Calculated properties

## CdZn₂Te₃ (Cm)
PBEsol results
remark: doubtful
average ε∞: 9.097
directionally averaged long-wavelength refractive index: 3.016

## MgCd₅S₂Te₄ (P3m1)
r2SCAN+D3(BJ)-ATM results
remark: doubtful
average ε∞: 6.494
directionally averaged long-wavelength refractive index: 2.548

## Cs₄SeS₅ (Cm), same cell size and shape as Fr₄SeS₅
PBEsol results
remark: doubtful
average ε∞: 4.171
directionally averaged long-wavelength refractive index: 2.042

## LuF₃ (Pm-3m), initial space group: Pm-3m
LDA results
average ε∞: 2.046
directionally averaged long-wavelength refractive index: 1.431
birefringence (ne − no): 0.000
measured: LuF3 (Pnma): electronic permittivity = 2.529 (along a, 295 K, polarized infrared reflectance), refractive index = 1.525 (at 589 nm)

## BaSr₃Mg₂AsP₃ (Cm)
r2SCAN results
average ε∞: 7.212
directionally averaged long-wavelength refractive index: 2.685

## K2ZrBr5I (I4mm)
PBEsol results
average ε∞: 3.784
directionally averaged long-wavelength refractive index: 1.945
birefringence (ne − no): 0.033

## AgBr (P4₂/mnm)
AM05 results
remark: doubtful
average ε∞: 4.479
directionally averaged long-wavelength refractive index: 2.116
measured: AgBr (Fm-3m): electronic permittivity = 4.5; AgBr (bromargyrite, Fm-3m): refractive index = 2.252 (at 589 nm)

## scheelite-type ScVO₄
r2SCAN results
average ε∞: 5.529
directionally averaged long-wavelength refractive index: 2.351
birefringence (ne − no): -0.165

## Mg₂HgZnSe₄ (I-42m)
PBEsol results
remark: doubtful
average ε∞: 6.891
directionally averaged long-wavelength refractive index: 2.625

## SrLiAs (P-6m2)
PBEsol results
remark: doubtful
average ε∞: 9.329
directionally averaged long-wavelength refractive index: 3.054

## CaCl₂ (Fm-3m)
PBEsol results
average ε∞: 3.223
directionally averaged long-wavelength refractive index: 1.795
birefringence (ne − no): 0.000
measured: CaCl2 (phase not stated): refractive index = 1.52 (orthorhombic)

## LaSO3Cl (P21/m)
PBEsol results
average ε∞: 2.981
directionally averaged long-wavelength refractive index: 1.727